Benchmark for SrBi3 (Pm-3m)

### Superconducting temperature
| source | value | notes |
|---|---|---|
| PBEsol+SOC | 3.9 K | calculated |
| anisotropic Eliashberg theory in r2SCAN | 4.9 K | calculated |
| r2SCAN, by McMillan's formula | 4.6 K | calculated |
| DFT-r2SCAN | 4.8 K | calculated |
| Eliashberg theory (on r2SCAN's linear response, with PBEsol's spin-orbit correction), by isotropic Eliashberg theory | 6.5 K | calculated |
| r2SCAN, by Allen and Dynes formula | 5.1 K | calculated |
| isotropic Eliashberg theory in r2SCAN | 4.8 K | calculated |
| PBEsol+SOC, by Allen and Dynes formula | 4.1 K | calculated |
| PBEsol+SOC, by McMillan's formula | 3.9 K | calculated |
| lab | 5.62 K | L1_2 |
| lab | 5.5 K | half of normal resistance lost |
| lab | 5.75 K | by magnetisation and heat capacity, on a single crystal |

### Lattice constant a
| source | value | notes |
|---|---|---|
| DFT-PBEsol | 4.987 Å | calculated |
| lab | 5.042 Å | L1_2 |
| lab | 5.043 Å | AuCu3 structure, 300 K, powder XRD |
| lab | 5.05 Å | fast-scan powder XRD |

### Band gap
| source | value | notes |
|---|---|---|
| rSCAN | 0.00 eV | calculated |
| DFT-r2SCAN | 0.00 eV | calculated |
| vdW-DF-cx | 0.00 eV | calculated |
| PW91 | 0.00 eV | calculated |
| r2SCAN+D3(BJ) | 0.00 eV | calculated |
| DFT-PBEsol | 0.00 eV | calculated |
| LDA (VWN) | 0.00 eV | calculated |
| r2SCAN+rVV10 | 0.00 eV | calculated |
| DFT (LDA) | 0.00 eV | calculated |
| revPBE+D3(BJ) | 0.00 eV | calculated |
| DFT-PBE | 0.00 eV | calculated |
| optB88-vdW | 0.00 eV | calculated |
| lab | 0 eV | L1_2, a metal, no gap |